First-principles data

CdSe [I4/m, No. 87] by DFT (PBEsol) → lowest zone-centre optic mode frequency (negative when imaginary) 27.63 cm⁻¹
Ti4Mo3Ir [Pmmm] by DFT (PBEsol) → lowest zone-centre optic mode frequency (negative when imaginary) 93.00 cm⁻¹, electron-phonon coupling strength λ 0.791, 300 K electron mean free path 3.463 nm
Mn3W3Si2 [R32, No. 155] by DFT (r2SCAN) → electronic density of states near the Fermi level (within about 0.4 eV) 0.794 states/eV per atom, G_Hill 133.2 GPa, isotropic Young's modulus in the Voigt–Reuss–Hill (VRH) scheme 346.0 GPa, highest zone-center phonon frequency of the computed cell 359.9 cm⁻¹, νH 0.298, polycrystalline longitudinal elastic wave velocity vl 6.088 km s⁻¹
AgPF4 [P4/mmm, No. 123] by hybrid DFT (HSE06) → computed Eg^dir 3.151 eV
Al3GaN4 [P63mc] by r2SCAN+rVV10 → computed energy gap 4.14 eV [experimental value: Al0.75Ga0.25N (alloy, wurtzite, P63mc): band gap 5.25 eV (film, 300 K, deep-UV photoluminescence)]
MoTa2W3 [Cmm2, No. 35] by HISS+SOC → volume 16.4 Å³/atom
Ni3Co4Ge2 [P-3m1, No. 164] by PET-OMat-S (machine-learned potential) → lowest zone-centre optic mode frequency (negative when imaginary) 93.48 cm⁻¹
ZnO [R3m] by hybrid DFT (HSE06) → computed Eg^dir 2.447 eV [experimental value: ZnO (wurtzite, P63mc): band gap 3.37 eV (bulk)]
Al8Si [I4/mmm, No. 139] by DFT (PBEsol) → electronic density of states near the Fermi level (within about 0.2 eV) 0.404 states/eV per atom
KB3S5 [P1, No. 1], uniaxial strain ∥ [010]: +2.4% by hybrid DFT (HSE06) → lowest zone-centre optic mode frequency (negative when imaginary) 60.38 cm⁻¹
rhombohedral Ni3C, uniaxial strain ∥ [11-20]: +2% by HSEsol → volume 9.3 Å³/atom
AuAg2Sn [P4/mmm, No. 123] by N12 → volume 18.6 Å³/atom
2H-Au by BLYP → volume 19.6 Å³/atom [experimental value: volume 17.77 Å³/atom (diffraction)]
MgGeSe3 [R-3, No. 148] by MACE-MPA-0 (machine-learned potential) → ΔEf -0.47 eV/atom
V3AlC2 [P6_3/mmc, No. 194] by hybrid DFT (HSE06) → ΔEf -0.68 eV/atom
MgAgAl4 [C2/m, No. 12], biaxially strained by +2.4% in the (001) plane by DFT (PBEsol) (remark: without LO-TO splitting) → ω_max(Γ) 318 cm⁻¹
Ru2Cu2Co [Immm] by DFT-LDA → net spin moment 0.19 μ_B/atom
Cu2ZnSiS2Se2 [Fmm2, No. 42] by DFT (r2SCAN) → volume 19.4 Å³/atom
PbMgSnSe3 [Imm2, No. 44] by DFT (PBEsol) → lowest zone-centre optic mode frequency (negative when imaginary) 12.28 cm⁻¹
B11 TiAu [P4/nmm], +2.25% shear strain between [110] and [001] by DFT-LDA → electronic density of states near the Fermi level (within about 0.2 eV) 0.512 states/eV per atom, Fermi-surface average of vF 4.231 10⁵ m/s, strain energy per atom 2.682 meV/atom, shear stress 2.355 GPa
MgNb2Ni3 [P4/mmm, No. 123], biaxially strained by +1.6% in the (001) plane by r2SCAN+rVV10 → electronic density of states near the Fermi level (within about 0.2 eV) 0.766 states/eV per atom
NiCu2Sn [P4/mmm, No. 123] by DFT (r2SCAN) (remark: without LO-TO splitting) → ω_max(Γ) 225 cm⁻¹
Rb2PdH2 [I4/mmm] by hybrid DFT (HSE06) → computed Eg^dir 2.029 eV
rock-salt SnTe [Fm-3m, No. 225], biaxially strained by +1% in the (111) plane by DFT (PBEsol) → cell parameter a 6.292 Å, volumetric mass density 6.570 g cm⁻³, avg. NN distance rNN 3.146 Å, d_min(Sn–first shell) 3.146 Å, longest Sn bond length in the first coordination shell 3.146 Å, lattice strain perpendicular to the (111) planes -1.019 % [experimental value: unstrained SnTe (Fm-3m): a = 6.33 Å; unstrained SnTe (cubic, Fm-3m): density 6.45 g/cm³]
BeCN2 [I-4m2], at 5 GPa by PET-OMat-S (machine-learned potential) → volume 9.2 Å³/atom
KVOBr3Cl [P1, No. 1] by rVV10 → G_Hill 10.53 GPa, isotropic Young's modulus in the Voigt–Reuss–Hill (VRH) scheme 26.32 GPa, νH 0.249, polycrystalline longitudinal elastic wave velocity vl 2.964 km s⁻¹, transverse acoustic velocity vT in polycrystalline form 1.713 km s⁻¹
CdSnS2 [C2/m, No. 12], +2.4% (001) biaxial strain, out-of-plane dimension fixed by DFT (PBEsol) (remark: without LO-TO splitting) → ω_max(Γ) 232 cm⁻¹
Pt2S2ClF3 [P1, No. 1] by rVV10 → K0 23 GPa
TaO [P4/nmm], +2.4% uniaxial strain along [001] by rSCAN → electronic density of states near the Fermi level (within about 0.2 eV) 0.643 states/eV per atom, Fermi-surface average of vF 3.844 10⁵ m/s
CaHfAu2 [P4/mmm] by PET-OMat-S (machine-learned potential) → ΔEf -0.61 eV/atom
CsSbTe2 [R-3m, No. 166] by DFT (PBEsol) (remark: doubtful) → static εr 34.8
CdZn3SeTe3 [Amm2] by DFT (r2SCAN) → computed Eg^dir 1.363 eV